DFT results

compound	symmetry	case	theory	result	experiment
Ti2TaW2N5	P3m1	-	r2SCAN	lattice constant a 2.893 Å; lattice constant c 13.97 Å; density 11.72 g/cm³; mean distance to the nearest neighbour 2.147 Å	-
KZrPO5	C2/c	-	r2SCAN	lattice constant a 7.025 Å; lattice constant b 9.203 Å; lattice constant c 7.554 Å; density 3.648 g/cm³; mean distance to the nearest neighbour 1.772 Å; β of the conventional cell 115.9 °	-
Mg4STe3	Amm2	-	HSE06	lattice constant a 4.423 Å; lattice constant b 8.873 Å; lattice constant c 12.49 Å; density 3.468 g/cm³; mean distance to the nearest neighbour 2.632 Å; mean distance from Te to its 4 nearest neighbours 2.773 Å	-
rhombohedral aluminum nitride	R3m	-0.8% uniaxial strain along [0001]	r2SCAN	lattice constant a 3.098 Å; lattice constant c 37.35 Å; density 3.289 g/cm³; mean distance to the nearest neighbour 1.884 Å; shortest distance from N to its first shell of neighbours 1.879 Å; longest distance from N to its first shell of neighbours 1.891 Å	unstrained AlN (phase not stated): density = 3.26 g/cm³ (298 K, hexagonal)
tetragonal Ga₆AlAs₇	I4̄m2	-	r2SCAN	lattice constant a 4.012 Å; lattice constant c 39.60 Å; density 5.051 g/cm³; mean distance to the nearest neighbour 2.454 Å	-
orthorhombic Mo₂PtNi	Pmm2	-	r2SCAN	lattice constant a 2.684 Å; lattice constant b 4.357 Å; lattice constant c 4.834 Å; density 13.09 g/cm³; mean distance to the nearest neighbour 2.674 Å	-
rhombohedral La₃FeBi	R3m	-1% biaxial strain in the (0001) plane	r2SCAN	lattice constant a 7.353 Å; lattice constant c 9.268 Å; density 7.823 g/cm³; mean distance to the nearest neighbour 2.698 Å; shortest distance from Bi to its first shell of neighbours 3.677 Å; longest distance from Bi to its first shell of neighbours 3.781 Å	-
triclinic AlSH	P1	-	r²SCAN+D3(BJ)	lattice constant a 3.556 Å; lattice constant b 3.556 Å; density 1.753 g/cm³; mean distance to the nearest neighbour 1.784 Å; mean distance from S to its 3 nearest neighbours 2.305 Å	-
orthorhombic lanthanum nickel carbide	Amm2	-	r2SCAN	lattice constant a 4.002 Å; lattice constant b 4.541 Å; lattice constant c 6.120 Å; density 6.618 g/cm³; mean distance to the nearest neighbour 1.872 Å	a = 3.956, b = 4.563, c = 6.204 Å (on the paper's own axes)
rhombohedral PbSnS₂	R3̄m	+1% biaxial strain in the (0001) plane	r2SCAN	lattice constant a 4.211 Å; lattice constant c 20.20 Å; density 6.264 g/cm³; mean distance to the nearest neighbour 2.942 Å; shortest distance from Sn to its first shell of neighbours 2.926 Å; longest distance from Sn to its first shell of neighbours 2.926 Å	unstrained PbSnS2 (teallite, Pnma): density = 6.57 g/cm³ (calculated from X-ray cell)
trigonal AlBNP	P3m1	-	r2SCAN	lattice constant a 3.157 Å; lattice constant c 5.305 Å; density 3.001 g/cm³; mean distance to the nearest neighbour 1.772 Å; shortest distance from P to its first shell of neighbours 1.973 Å; longest distance from P to its first shell of neighbours 1.973 Å	-
rhombohedral MgCd₂Hg₂Te₅	R3m	-1% biaxial strain in the (0001) plane	r2SCAN	lattice constant a 4.589 Å; lattice constant c 56.98 Å; density 6.176 g/cm³; mean distance to the nearest neighbour 2.818 Å; shortest distance from Te to its first shell of neighbours 2.792 Å; longest distance from Te to its first shell of neighbours 2.847 Å	-
rhombohedral ordered Si₂.₅Ge₁.₅C	R3m	at 8 GPa	r2SCAN	lattice constant a 3.478 Å; lattice constant c 44.23 Å; density 4.111 g/cm³; mean distance to the nearest neighbour 2.065 Å; shortest distance from Ge to its first shell of neighbours 2.242 Å; longest distance from Ge to its first shell of neighbours 2.324 Å	-
rhombohedral ordered Mg₀.₅Zn₀.₅S	R3m	-4.5% biaxial strain in the (0001) plane	r2SCAN	lattice constant a 3.725 Å; lattice constant c 19.77 Å; density 3.226 g/cm³; mean distance to the nearest neighbour 2.325 Å; shortest distance from Mg to its first shell of neighbours 2.365 Å; longest distance from Mg to its first shell of neighbours 2.436 Å	-
orthorhombic Al₃PAsSb	C222	-2% uniaxial strain along [010]	r2SCAN	lattice constant a 5.812 Å; lattice constant b 16.97 Å; lattice constant c 5.813 Å; density 3.575 g/cm³; mean distance to the nearest neighbour 2.452 Å; shortest distance from Sb to its first shell of neighbours 2.604 Å	-
MgAgAs-type LuNiSb	-	at 12 GPa	r2SCAN	lattice constant a 6.035 Å; density 10.74 g/cm³; mean distance to the nearest neighbour 2.613 Å; shortest distance from Lu to its first shell of neighbours 2.613 Å; longest distance from Lu to its first shell of neighbours 2.613 Å; change in volume -8.842 %	LuNiSb (F-43m) at ambient pressure: a = 6.219 Å (diffraction)
monoclinic YScInN₃	P2/m	-	HSE06	lattice constant a 5.764 Å; lattice constant b 3.329 Å; lattice constant c 7.999 Å; density 6.290 g/cm³; mean distance to the nearest neighbour 2.314 Å; β of the conventional cell 90.06 °	-
SnI2	P3m1	-	r²SCAN+rVV10	lattice constant a 4.473 Å; lattice constant c 21.12 Å; density 5.071 g/cm³; mean distance to the nearest neighbour 3.184 Å; shortest distance from I to its first shell of neighbours 3.183 Å; longest distance from I to its first shell of neighbours 3.184 Å	SnI2 (C2/m): density = 5.285 g/cm³
trigonal ScTlSnBr₆	P312	-0.75% uniaxial strain along [1-100]	r2SCAN	lattice constant a 7.327 Å; lattice constant c 6.990 Å; density 4.303 g/cm³; mean distance to the nearest neighbour 2.770 Å; shortest distance from Sc to its first shell of neighbours 2.664 Å; longest distance from Sc to its first shell of neighbours 2.668 Å	-
CsNaMg2Sb2	P4mm	-	r2SCAN	lattice constant a 4.744 Å; lattice constant c 9.249 Å; density 3.574 g/cm³; mean distance to the nearest neighbour 3.131 Å; mean distance from Sb to its 4 nearest neighbours 2.913 Å	-
orthorhombic MoRuIrSi₃	Pmm2	-	r2SCAN	lattice constant a 4.075 Å; lattice constant b 4.020 Å; lattice constant c 5.784 Å; density 8.298 g/cm³; mean distance to the nearest neighbour 2.475 Å; mean distance from Ir to its 8 nearest neighbours 2.497 Å	-
rhombohedral ordered Sn₀.₂Ge₀.₈	R3m	at 6 GPa	r2SCAN	lattice constant a 4.035 Å; lattice constant c 49.56 Å; density 5.833 g/cm³; mean distance to the nearest neighbour 2.442 Å; shortest distance from Ge to its first shell of neighbours 2.392 Å; longest distance from Ge to its first shell of neighbours 2.581 Å	-
MgZnSSe	P-4m2	-	r2SCAN	lattice constant a 4.001 Å; lattice constant c 11.36 Å; density 3.665 g/cm³; mean distance to the nearest neighbour 2.424 Å	-
trigonal InGaAl₄P₆	P3m1	-3% biaxial strain in the (0001) plane	r2SCAN	lattice constant a 3.801 Å; lattice constant c 19.54 Å; density 3.249 g/cm³; mean distance to the nearest neighbour 2.353 Å; shortest distance from In to its first shell of neighbours 2.452 Å; longest distance from In to its first shell of neighbours 2.535 Å	-